Calculated properties

| Compound | Symmetry | Case | measured | Method | Average volume per atom [Å³ per atom] |
|---|---|---|---|---|---|
| Ta6WMo | I4/mmm, No. 139 | -0.5% biaxial strain in the (110) plane | - | DFT (r2SCAN) | 17 |
| Fe8GaN4 | I4/m, No. 87 | - | - | DFT (PBEsol) | 9 |
| Mg2AgGaTe3Se | Cm, No. 8 | - | - | SevenNet-0 (machine-learned potential) | 31 |
| L12 FePd3 | Pm-3m, No. 221 | at 2.5 GPa | - | hybrid DFT (HSE06) | 14 |
| MgTiS3 | C2/c, No. 15 | - | - | DFT (r2SCAN) | 22 |
| V6PdGa | Pm-3, No. 200 | - | - | DFT (PBEsol) | 13 |
| Ti5Ge3C | P6_3/mcm, No. 193 | - | - | DFT (r2SCAN) | 14 |
| Cu2ZnSiSe4 | Pmn21 | - | - | PET-OMat-S (machine-learned potential) | 22 |
| PdGa | Pm-3m | - | PdGa (P213): volume = 14.68 Å³/atom (295 K, diffraction) | DFT (LDA) | 14 |
| Co5PtPdNi3 | Amm2, No. 38 | - | - | EAM (force field) | 12 |
| SrCuTeF | P4/nmm, No. 129 | - | - | PBEsol+D3 | 20 |
| C10H6Te2 | P-1, No. 2 | -3.6% biaxial strain in the (001) plane | unstrained C10H6Te2 (P-1): volume = 13.11 Å³/atom (298 K, diffraction) | HSE06+D3 | 12 |